Calculated properties

Experiment gives C16F8I2 (P21/c) a = 11.826, b = 5.078, c = 14.472 Å (single crystal, 123 K, single-crystal X-ray diffraction, on the paper's own axes). r2SCAN+D3(BJ) gives C16F8I2 in P2_1/c a unit-cell parameter a of 11.76 Å, a lattice parameter b of 5.023 Å, a lattice constant c of 14.41 Å, a ρ_calc of 2.549 g/cm3, a ⟨dNN⟩ of 1.378 Å and a conventional unit cell angle β of 113.8 deg. DFT-PBEsol predicts that the V-W-Pd compound V6WPd in I4/mmm has an elastic tensor component C33 of 350.4 GPa, an elastic tensor component C44 of 77.87 GPa, an isotropic Poisson ratio (VRH) of 0.327, an isotropic aggregate VP of 6.057 km/s, a transverse sound velocity vt of the polycrystalline aggregate of 3.069 km/s and a Debye temperature (elastic) of 431.3 K. DFT-r2SCAN gives the Y-Ni-In compound YNiIn in Pnma a ρ_calc of 7.204 g/cm3, a ⟨dNN⟩ of 2.722 Å, a unit-cell parameter a of 6.893 Å, a lattice parameter b of 4.394 Å, a lattice constant c of 7.988 Å and a shortest interatomic distance involving Ni of 2.656 Å. GLLB-SC gives PbZn2S3 (lead zinc sulfide) in P3m1 a hole effective mass (harmonic mean over directions) of 0.681 m_0.